## hcp Ca in P63/mmc, (0001) surface, 9.6 Å film
HSE06 results
work function φ: 3.08 eV
expt.: Ca (Fm-3m): work function = 2.87 eV

## TiPdGe(11-20) surface in P-6m2, hexagonal, thickness t = 10.6 Å
LDA results
D(E) averaged from about 0.2 eV below to about 0.2 eV above EF: 0.783 states/eV per atom

## ScHfRuCo in P4mm, tetragonal
r²SCAN results
remark: doubtful
largest single-site spin moment (m_max): 1.167 Bohr magnetons

## CrCoPt2 in P4/mmm, Cu substituting for Co, 1 in 8
r²SCAN results
D(E) averaged from about 0.4 eV below to about 0.4 eV above EF: 0.777 states/eV per atom
spin polarization P close to the Fermi level: 30.10 %
net spin magnetic moment per cell: 40.07 Bohr magnetons
largest single-site spin moment (m_max): 3.133 Bohr magnetons

## HfCu8In3 in P3m1, trigonal
TM results
D(E) averaged from about 0.4 eV below to about 0.4 eV above EF: 0.333 states/eV per atom

## RuCoNiCu2Al5 in Amm2, orthorhombic
PBEsol results
computed energy gap: 0.00 eV

## RuB in P63/mmc, (10-10) surface, 4.9 Å film
SG4 results
remark: doubtful: it includes the strain energy of another functional's geometry
γ_surf: 2.64 J m-2

## YPSe4 in P-1, sheet, 2 layers
rVV10 results
computed energy gap: 1.06 eV

## Sc3RhCu2, (10-10) film, roughly 8 Å in thickness, a {211} face of the cubic parent, outermost copper substituted with gold
HISS+SOC results
computed energy gap: 0.00 eV

## Zr2N2O in I4/mmm, (100) surface, 6.0 Å film
r²SCAN results
valence band maximum below the vacuum level: 4.75 eV

## HfZr2S6 in P-31m, trigonal
HSE06+D3 results
computed lowest direct bandgap: 2.492 eV

## Rh2Pt7(10-10) surface in P-31m, trigonal, thickness t = 16.5 Å
r²SCAN results
γ_surf: 2.21 J m-2

## ZrTaW2C4(010) surface in P21/m, monoclinic, thickness t = 7.8 Å
r²SCAN results
γ_surf: 3.07 J m-2

## Ti5AuIn4(110) surface in P4/mmm, tetragonal, thickness t = 8.3 Å
PET-MAD-S 1.6 (machine-learned potential) results
γ_surf: 1.40 J m-2

## Ca3LaZn8 in P3, trigonal, neutral Zn vacancy (VZn) (site 1 of 4), relative to the pure elements, supercell of 36 atoms
vdW-DF2 results
remark: doubtful: it includes the strain energy of another functional's geometry
formation energy: 0.89 eV

## SrCrF4 in I4/mcm, tetragonal, neutral Cr on the Sr site (CrSr), supercell of 24 atoms
PBEsol+DMFT results
largest long-lived d-shell local moment in the paramagnetic state: 3.955 Bohr magnetons
largest instantaneous d-shell moment m_inst: 3.973 Bohr magnetons

## K5RbBr6 in Cm
PBEsol results
aggregate shear-wave velocity VS: 1.578 km/s
Debye characteristic temperature from elastic data: 158.7 K

## Ti3NbGe5Si3 in P2, monoclinic, substitutional Bi impurity at the Ge site (BiGe) (next to 4 Ge, 1 Nb, 5 Si and 4 Ti), 1-in-15 replacement
r²SCAN results
substitutional energy: 1.89 eV

## Rh4Bi3PS4 in R3
PBEsol results
atomic volume: 18.2 Å³ per atom

## In8Se, (100) film, about 11 Å thick
PBEsol results
D(E) averaged from about 0.2 eV below to about 0.2 eV above EF: 0.444 states/eV per atom

## SrGa2O4 in Fd-3m, cubic
r²SCAN results
hole effective mass (harmonic mean over directions): 2.698 m₀
G_VRH: 26.29 GPa
E_VRH: 74.61 GPa
C11: 161.5 GPa
C12: 149.4 GPa
C44: 61.57 GPa

## zinc-blende ZnTe(110) surface, thickness t = 4.3 Å
LAK results
CBM depth below vacuum: 2.80 eV
expt.: ZnTe (F-43m): electron affinity = 3.53 eV

## Ba2SrGa in P4/mmm, K substituting for Ba, 1 in 16
PBEsol results
D(E) averaged from about 0.4 eV below to about 0.4 eV above EF: 1.027 states/eV per atom

## Y2Ir4Ge3Si in P-4m2, tetragonal, neutral Ir vacancy (VIr) (site 3 of 3), supercell of 30 atoms
HSE06 results
D(E) averaged from about 0.4 eV below to about 0.4 eV above EF: 0.327 states/eV per atom

## HfGe in Fm-3m, (001) surface, 10.7 Å film
HSE06 results
computed energy gap: 0.00 eV
expt.: bulk HfGe (Pnma): band gap = 0 eV (metallic, no gap)

## Ti6Al7 in R-3m, rhombohedral, substitutional Ge impurity at the Al site (GeAl) (6-fold site), 1-in-28 replacement
LDA results
D(E) averaged from about 0.4 eV below to about 0.4 eV above EF: 0.658 states/eV per atom

## NaGeF2Br in P21/m, monoclinic
PBEsol results
remark: doubtful: it relaxed to a cell whose proportions differ from the given one's by over 8%
conduction-band effective mass: 0.87 m₀

## Cr3Si-type Mo3Pt, substitutional Li impurity at the Mo site (LiMo), 1-in-24 replacement
HSE06 results
substitutional energy: 0.59 eV

## TaMoS4 in Pmma
vdW-DF-cx results
computed energy gap: 0.00 eV

## Ga4NP3 in R3m, Se substituting for P (site 2 of 3), 1 in 12
vdW-DF-C09 results
remark: doubtful: it includes the strain energy of another functional's geometry
substitutional energy: -0.16 eV

## ZrNbSe3Te in Pm, monoclinic
rVV10 results
formation energy per atom: -0.90 eV atom⁻¹

## AuCrTe2(10-10) surface in R-3m, rhombohedral, thickness t = 6.8 Å
optPBE-vdW results
work function φ: 4.84 eV